Computed values

crystal & symmetry & system & experimental value & functional & remark & result \\
\hline
In2PAs & R3m & - & - & PET-OMat-S (machine-learned potential) & - & elastic stiffness coefficient c$_{44}$ 25.22 GPa; Hill-averaged Poisson ratio 0.271; Vickers hardness predicted by an empirical model 4.300 GPa; polycrystalline longitudinal sound velocity 4.272 km s⁻¹; aggregate shear-wave velocity V$_{S}$ 2.394 km s⁻¹; Debye temperature derived from elastic moduli 261.1 K \\
GeYSb$_{3}$Te$_{7}$ & No. 156 & - & - & DFT-PBEsol & doubtful: it includes the strain energy of another functional's geometry & formation enthalpy -0.39 eV atom⁻¹ \\
InBNP & R3m & - & - & PET-OMat-S (machine-learned potential) & - & average volume per atom 14.1 Å³/atom \\
GeWO5 & I4mm & - & - & MACE-MPA-0 (machine-learned potential) & - & lowest Γ-point phonon frequency excluding acoustic modes (imaginary reported as negative) -165.3 1/cm \\
Ti$_{2}$AlCu & No. 123 & - & - & PET-OMat-S (machine-learned potential) & - & elastic stiffness coefficient c$_{44}$ 83.18 GPa; Hill-averaged Poisson ratio 0.316; polycrystalline longitudinal sound velocity 5.958 km s⁻¹; aggregate shear-wave velocity V$_{S}$ 3.089 km s⁻¹; Debye temperature derived from elastic moduli 415.0 K \\
MgZnCl4 & C2/m & -0.8% biaxial strain in the (100) plane & - & MACE-MPA-0+D3(BJ) (machine-learned potential) & - & lowest Γ-point phonon frequency excluding acoustic modes (imaginary reported as negative) 90.90 1/cm \\
γ-Si3N4 & Fd-3m & - & Si3N4 (P63/m): volume = 10.39 Å³/atom (200 K, diffraction) & WC & - & average volume per atom 8.4 Å³/atom \\
Mn$_{2}$SeTe & No. 21 & - & - & MACE-MPA-0 (machine-learned potential) & doubtful & formation enthalpy -0.28 eV atom⁻¹ \\
Bi$_{2}$S$_{3}$ & - & free-standing 2D crystal & - & HSE06@PBE & - & electron affinity (EA) 5.18 eV \\
Cd$_{3}$AlGaSnO$_{8}$ & No. 8 & (010)-plane biaxial strain: -1% & - & DFT-PBE & - & average volume per atom 12.9 Å³/atom \\
Cs2SnI6 & Fm-3m & +2% uniaxial strain along [001] & - & DFT-r2SCAN & - & E$_{strained}$ − E$_{unstrained}$ 0.553 meV/atom; applied uniaxial stress (σ > 0 for tension) 0.196 GPa \\
InBN$_{2}$ & No. 187 & - & - & rVV10 & - & calculated band gap 0.00 eV \\